Simulation summary

Measurements on AlP (sphalerite, F-43m) find a density of 2.36 g/cm³ (X-ray density). When 2H-AlP is calculated with DFT (PBE), the density ρ is 2.307 g cm⁻³, the mean NN distance is 2.382 Å, the cell parameter a is 3.886 Å, the unit-cell edge length c is 6.379 Å and the mean Al-site bond distance (CN = 4) is 2.384 Å.
We ran PBE+D3(BJ) on trigonal Ga4TeSeS2 (P3m1, trigonal) (remark: doubtful) and found that its density ρ is 4.694 g cm⁻³.
When PbSi$_{3}$ (R3m) is calculated with DFT (PBEsol), the density ρ is 4.983 g cm⁻³, the mean NN distance is 2.426 Å, the cell parameter a is 4.076 Å, the unit-cell edge length c is 20.25 Å and the mean Pb-site bond distance (CN = 4) is 2.604 Å.
When W$_{3}$Fe (R-3m) is calculated with DFT (PBEsol), the density ρ is 17.14 g cm⁻³, the mean NN distance is 2.669 Å, the cell parameter a is 8.739 Å, the unit-cell edge length c is 2.669 Å and the mean Fe-site bond distance (CN = 8) is 2.674 Å.
When MgGeSSe (R3m) is calculated with DFT (PBEsol), the density ρ is 4.338 g cm⁻³, the mean NN distance is 2.667 Å, the cell parameter a is 3.837 Å, the unit-cell edge length c is 18.73 Å and the mean Ge-site bond distance (CN = 6) is 2.743 Å.
We ran DFT (PBEsol) on Au2Ge (P63/mmc) and found that its density ρ is 14.69 g cm⁻³, its mean NN distance is 2.728 Å, its cell parameter a is 4.650 Å, its unit-cell edge length c is 5.631 Å and its mean Ge-site bond distance (CN = 11) is 2.898 Å.
When TaNbS$_{3}$Se (P3m1) is calculated with r²SCAN+D3(BJ), the density ρ is 6.163 g cm⁻³, the mean NN distance is 2.488 Å, the cell parameter a is 3.355 Å, the unit-cell edge length c is 12.41 Å and the mean Nb-site bond distance (CN = 6) is 2.525 Å.
When Cd$_{2}$PbSe$_{3}$ (I-4m2) is calculated with DFT (PBEsol), the density ρ is 5.874 g cm⁻³, the mean NN distance is 2.696 Å, the cell parameter a is 4.421 Å, the unit-cell edge length c is 19.35 Å and the mean Pb-site bond distance (CN = 4) is 2.921 Å.
When InAlSe3 (R32) is calculated with DFT (PBEsol), the density ρ is 5.497 g cm⁻³, the mean NN distance is 2.589 Å, the cell parameter a is 6.667 Å, the unit-cell edge length c is 17.84 Å and the mean first-shell distance ⟨R⟩ for the Se site is 2.608 Å.
When ScB$_{2}$N$_{3}$ (Cmcm) is calculated with rev-vdW-DF2, the density ρ is 3.159 g cm⁻³, the mean NN distance is 1.541 Å, the cell parameter a is 2.703 Å, the b lattice parameter is 15.76 Å, the unit-cell edge length c is 5.361 Å and the mean Sc-site bond distance (CN = 3) is 2.018 Å.
We ran DFT (PBEsol) on WSiC$_{2}$ (Cm) and found that its density ρ is 8.503 g cm⁻³, its mean NN distance is 1.908 Å, its cell parameter a is 14.33 Å, its b lattice parameter is 3.095 Å, its unit-cell edge length c is 6.383 Å and its β angle of the conventional unit cell is 102.5 °.
Experiment gives PbCl2 (cotunnite, Pnma) a density of 5.8 g/cm³ (specific gravity). We ran rVV10 on PbCl2 (P63mc) and found that its density ρ is 5.328 g cm⁻³, its mean NN distance is 2.968 Å, its cell parameter a is 4.792 Å, its unit-cell edge length c is 8.717 Å and its mean Cl-site bond distance (CN = 3) is 2.998 Å.
We ran DFT (PBEsol) on Al$_{4}$P$_{2}$AsSb (Cm) and found that its density ρ is 3.311 g cm⁻³, its mean NN distance is 2.414 Å, its cell parameter a is 13.32 Å, its b lattice parameter is 4.023 Å, its unit-cell edge length c is 6.968 Å and its β angle of the conventional unit cell is 100.1 °.
In experiments on LaRh2Ge2 (I4/mmm), a = 4.184, c = 10.541 Å (CeAl2Ga2 type). When LaRh2Ge2 (I4/mmm) is calculated with DFT (PBEsol), the density ρ is 8.941 g cm⁻³, the mean NN distance is 2.606 Å, the cell parameter a is 4.152 Å, the unit-cell edge length c is 10.56 Å and the mean La-site bond distance (CN = 16) is 3.292 Å.
When W$_{12}$Pt$_{2}$AgAl (P2/m) is calculated with DFT (PBE), the density ρ is 17.74 g cm⁻³, the mean NN distance is 2.573 Å, the cell parameter a is 7.105 Å, the b lattice parameter is 5.041 Å, the unit-cell edge length c is 7.139 Å and the β angle of the conventional unit cell is 90.10 °.
When GeBi2SeTe3 (Imm2) is calculated with DFT (PBEsol), the density ρ is 7.150 g cm⁻³, the mean NN distance is 2.833 Å, the cell parameter a is 5.995 Å, the b lattice parameter is 6.081 Å, the unit-cell edge length c is 12.13 Å and the mean Bi-site bond distance (CN = 6) is 3.055 Å.
Experimentally, Ba2YTaO6 (Fm-3m) has a = 8.435 Å (diffraction). When Ba2YTaO6 (Fm-3m) is calculated with DFT (r2SCAN), the density ρ is 7.020 g cm⁻³, the mean NN distance is 2.220 Å, the cell parameter a is 8.462 Å and the mean Y-site bond distance (CN = 6) is 2.235 Å.
When Nd2V2O7 (Fd-3m) (-3% biaxial strain in the (001) plane) is calculated with DFT (PBEsol), the density ρ is 6.701 g cm⁻³, the mean NN distance is 1.979 Å, the shortest bond length from Nd to its first coordination sphere is 2.164 Å, the distance from Nd to its farthest first-shell neighbor is 2.164 Å and the strain perpendicular to the (001) plane is 2.616 %.
Experiment gives Y2CdSe4 (Fd-3m) a = 11.65 Å (spinel). We ran DFT (PBEsol) on spinel Y$_{2}$CdSe$_{4}$ and found that its density ρ is 5.132 g cm⁻³, its mean NN distance is 2.698 Å, its cell parameter a is 11.62 Å and its mean Y-site bond distance (CN = 6) is 2.832 Å.
When NiPt (Pm-3m) is calculated with DFT (PBEsol), the density ρ is 16.55 g cm⁻³, the mean NN distance is 2.548 Å, the cell parameter a is 2.942 Å and the mean Ni-site bond distance (CN = 8) is 2.548 Å.
We ran DFT (PBE) on AuCrO$_{2}$ (R-3m) and found that its density ρ is 9.479 g cm⁻³, its mean NN distance is 2.032 Å, its cell parameter a is 3.033 Å, its unit-cell edge length c is 18.53 Å and its mean Au-site bond distance (CN = 2) is 2.110 Å.
We ran DFT (PBE) on Ca$_{2}$Hg$_{3}$Si (R-3m) and found that its density ρ is 8.045 g cm⁻³, its mean NN distance is 3.117 Å, its cell parameter a is 5.903 Å, its unit-cell edge length c is 14.57 Å and its mean Si-site bond distance (CN = 6) is 2.966 Å.
Experimentally, Cs2HfF6 (P-3m1) has a = 6.39, c = 5 Å (hexagonal, powder, X-ray diffraction card). We ran DFT (LDA) on Cs2HfF6 (P-3m1) and found that its density ρ is 5.882 g cm⁻³, its mean NN distance is 2.199 Å, its cell parameter a is 6.178 Å, its unit-cell edge length c is 4.769 Å and its mean Hf-site bond distance (CN = 6) is 1.982 Å.
We ran DFT (r2SCAN) on In$_{2}$Ga$_{2}$AlSb$_{5}$ (C222$_{1}$) and found that its density ρ is 5.305 g cm⁻³, its mean NN distance is 2.707 Å, its cell parameter a is 6.308 Å, its b lattice parameter is 31.60 Å and its unit-cell edge length c is 6.312 Å.